Simulation summary

Crystal; Space group; System; experimental value; Method; Result
PbFCl-type LaSeF; P4/nmm; -; band gap = 2.3 eV (powder, diffuse reflectance); r²SCAN; r²SCAN bandgap excluding SOC 1.65 eV
protoamphibole Mg₇Si₈O₂₂F₂; -; -; -; r2SCAN with spin–orbit coupling; "spin splitting of the valence band 0.00 meV; spin-splitting parameter α of the valence band 0.00 eV Å; conduction-band spin splitting Δ_c 0.00 meV; k-linear conduction-band spin-splitting coefficient 0.00 eV Å"
ScIrAu2; P4/mmm; 193Ir Mössbauer spectrum; -; r²SCAN; isomer shift at Ir nuclei with respect to a metallic Ir absorber -0.68 mm/s
C₁₆H₁₅NO₂S; P-1, #2; -; -; r2SCAN with spin–orbit coupling; "spin splitting of the valence band 0.00 meV; spin-splitting parameter α of the valence band 0.00 eV Å; conduction-band spin splitting Δ_c 0.00 meV; k-linear conduction-band spin-splitting coefficient 0.00 eV Å"